Computed values

## CSi$_{6}$Sn (#111), under biaxial strain of -2.4% in the (001) plane
PBEsol results
calculated E$_{gap}$: 0.00 eV

## TiSe2 (R3m)
LDA results
volume per atom: 20.1 Å³/atom
measured: TiSe2 (P-3m1): volume 21.60 Å³/atom (diffraction)

## cubic PbTiO3 (Pm-3m)
vdW-DF3-opt1 results
volume per atom: 12.1 Å³/atom
measured: PbTiO3 (P4mm): volume 12.68 Å³/atom (298 K, diffraction)

## MgIn2GeN4 (I-42m), -1.5% biaxial strain in the (100) plane
HSE06 results
calculated E$_{gap}$: 2.00 eV

## CoCuAl2 (Pmc21)
PBEsol results
resistivity ρ at 300 K: 16.4 micro-ohm cm

## Sr2Li2CoO2S2 (I4/mmm)
MACE-MPA-0 (machine-learned potential) results
remark: doubtful: it relaxed to a cell whose proportions differ from the given one's by over 8%; without LO-TO splitting
maximum zone-center phonon frequency (no LO-TO splitting): 489 cm⁻¹

## CuS$_{3}$SnY (#11)
SG4 results
ΔE$_{f}$: -1.07 eV per atom

## AgSiZr$_{2}$ (#123)
WC results
density of states N(E) averaged over approximately E$_{F}$ ± 0.2 eV: 0.739 states/eV per atom
mean Fermi velocity ⟨v$_{F}$⟩: 3.916 10⁵ m/s

## Al$_{2}$CuNi (#156)
EAM (force field) results
remark: doubtful: it relaxed to a cell whose proportions differ from the given one's by over 8%
elastic stiffness c44: 30.55 GPa
VRH Poisson's ratio: 0.337
longitudinal wave velocity of the polycrystalline aggregate: 4.760 km s⁻¹
aggregate shear-wave velocity V$_{S}$: 2.363 km s⁻¹
elastic-constant Debye temperature T$_{D}$: 326.9 K

## ordered Ga2Se0.5S0.5Te2 (P1, No. 1)
PBEsol results
remark: doubtful
relative permittivity ε$_{r}$ (electronic contribution, averaged over directions): 9.493
polarization-averaged long-wavelength refractive index: 3.081

## NaRbS$_{4}$Sc$_{2}$ (#187)
PBEsol results
lowest ω$_{opt}$(Γ) (< 0 if imaginary): 54.84 cm⁻¹
relative permittivity ε$_{r}$ (electronic contribution, averaged over directions): 6.069
polarization-averaged long-wavelength refractive index: 2.463
birefringence (n$_{e}$ − n$_{o}$): -0.381

## MgO$_{6}$Zn$_{5}$ (#164), at p = 3 GPa
HSE06 results
volume per atom: 9.5 Å³/atom

## BiKMg (#129)
LDA results
lowest ω$_{opt}$(Γ) (< 0 if imaginary): 54.58 cm⁻¹

## Cd4MgZnSe5Te (Cm), -2% biaxial strain in the (001) plane
LDA results
volume per atom: 26.8 Å³/atom

## As$_{4}$Ga$_{3}$In$_{2}$Sb (#8)
GFN1-xTB (tight binding) results
lowest ω$_{opt}$(Γ) (< 0 if imaginary): 22.96 cm⁻¹

## AgKSe (#129), under +1.8% shear between [001] and [110]
HSE06 results
remark: without LO-TO splitting
maximum zone-center phonon frequency (no LO-TO splitting): 142 cm⁻¹